With r2SCAN+D3(BJ), we obtain for orthorhombic copper monotelluride an a-axis length of 3.236 Å, a unit-cell parameter b of 3.961 Å and a c lattice constant of 7.013 Å. Experiment gives it a = 3.155, b = 4.092, c = 6.956 Å (diffraction, on the paper's own axes). With DFT-PBEsol, we obtain for AgInAsCl in I2$_1$2$_1$2$_1$ an a-axis length of 6.171 Å, a unit-cell parameter b of 6.563 Å and a c lattice constant of 10.73 Å. With DFT-PBE, we obtain for spinel iron indium sulfide an a-axis length of 10.66 Å, a theoretical density of 4.531 g/cm3, a mean nearest-neighbour (NN) spacing of 2.427 Å and a mean In–neighbor distance (6 nearest neighbors) of 2.649 Å. When FeIn2S4 (Fd-3m) is measured, a = 10.618 Å (indite, disordered cation model) and the density is 4.67 g/cm³ (indite, calculated from X-ray cell). With DFT-r2SCAN, we obtain for a magnesium-for-mercury substitution in LiAc$_4$HgGe$_2$ in R$\bar{3}$m (1 in 4) an a-axis length of 5.590 Å, a c lattice constant of 27.52 Å, an average distance from the dopant site to its 8 nearest neighbors of 3.438 Å and a volumetric strain based on volume per atom of -0.032 %. Calculations on an arsenic-for-silicon substitution in gupeiite (triiron silicide) (1 in 8) with DFT-PBEsol yield an a-axis length of 5.543 Å, an average distance from the dopant site to its 8 nearest neighbors of 2.409 Å and a volumetric strain based on volume per atom of 0.635 %. Calculations on hexagonal iron telluride with DFT-PBEsol yield an a-axis length of 4.012 Å, a c lattice constant of 4.970 Å, a theoretical density of 8.794 g/cm3, a mean nearest-neighbour (NN) spacing of 2.557 Å and a smallest interatomic separation of 2.485 Å. Experimentally, it has a = 3.8, c = 5.65 Å (NiAs type, composition may deviate from nominal). Experimentally, FeTe (P4/nmm) has a density of 6.8 g/cm³. With PBE+D3(BJ), we obtain for WSeS (tungsten sulfoselenide) in C2/m an a-axis length of 25.64 Å, a unit-cell parameter b of 3.216 Å and a c lattice constant of 5.558 Å. With r2SCAN+D3(BJ), we obtain for WMoSe$_4$ in Pmmn an a-axis length of 3.301 Å, a unit-cell parameter b of 13.04 Å, a c lattice constant of 5.719 Å, a theoretical density of 8.037 g/cm3, a mean nearest-neighbour (NN) spacing of 2.526 Å and an average spacing between adjacent layers of 6.518 Å. Calculations on ZrMoTe8 in P422 with DFT-PBEsol yield an a-axis length of 6.446 Å, a c lattice constant of 6.859 Å, a theoretical density of 7.038 g/cm3, a mean nearest-neighbour (NN) spacing of 2.833 Å and a smallest interatomic separation of 2.821 Å. Calculations on an aluminum-for-silicon substitution (next to 4 Ge) in Si$_3$CGe$_2$ in I$\bar{4}$m2 (16.7% Al) with DFT-PBEsol yield an a-axis length of 3.560 Å, a c lattice constant of 16.36 Å, an average distance from the dopant site to its 4 nearest neighbors of 2.398 Å and a volumetric strain based on volume per atom of 1.016 %. With DFT-PBE, we obtain for H substituting for O in CdO in Fm-3m (1 in 16) an a-axis length of 4.788 Å, an average distance from the dopant site to its 6 nearest neighbors of 2.428 Å and a volumetric strain based on volume per atom of 0.570 %. Calculations on a hafnium-for-lutetium substitution (site 2 of 3) in LaLuO$_3$ (lanthanum lutetium oxide) in P3m1 (16.7% Hf) with DFT-PBEsol yield an a-axis length of 3.737 Å, a c lattice constant of 17.48 Å, an average distance from the dopant site to its 4 nearest neighbors of 2.148 Å and a volumetric strain based on volume per atom of -1.108 %.